With DFT-PBEsol, we obtain for W4VN5 in I4/m (at 1.5 GPa) a calculated band gap of 0.0 eV.

In the lab, unstrained NbP (I41md) shows a band gap of 0 eV (a metal, no gap). With revTPSS, we obtain for NbP in I41md (ε_[110] = -0.8%, uniaxial) a calculated band gap of 0.0 eV.

As measured, unstrained TlInS2 (layered, C2/c) has a band gap of 2.28 eV (fundamental absorption edge). Calculations on TlInS2-III in P63/mmc (+2% biaxial strain in the (11-20) plane, other dimensions held) with B3LYP yield a calculated band gap of 1.3 eV.

Calculations on TaMoN2 in P3m1 (uniaxial [0001] strain of +1%, laterally clamped) with DFT-PBEsol yield a calculated band gap of 0.0 eV.

Calculations on TiGeSi2O8 in P3m1 (P = 10 GPa) with HSEsol yield a calculated band gap of 6.4 eV.

With PBE+U, we obtain for Pb2MgS2Se in P3m1 a calculated band gap of 0.6 eV.

Calculations on ordered Hf0.5Ti0.5VSi4 in Cm ((001) biaxial strain, ε_∥ = +1%, ε_⊥ = 0) with DFT-r2SCAN yield a calculated band gap of 0.0 eV.

With HSE06@PBE, we obtain for ordered Ge0.5Si0.5O2 in P21/c (ε_[010] = +0.5%, uniaxial) a calculated band gap of 4.9 eV.

Calculations on Sc2PbHfO6 in R-3 (at 3 GPa) with optB86b-vdW yield a calculated band gap of 3.2 eV.

Calculations on Nb3MoRu4 in Pmmm with DFT-PBEsol yield a calculated band gap of 0.0 eV.

With HSE06@PBE, we obtain for CsLaMoO5 in P4/nmm a calculated band gap of 4.9 eV.

Calculations on MgSn2GeO4 in Cm (P = 1 GPa) with MS2 yield a calculated band gap of 1.0 eV.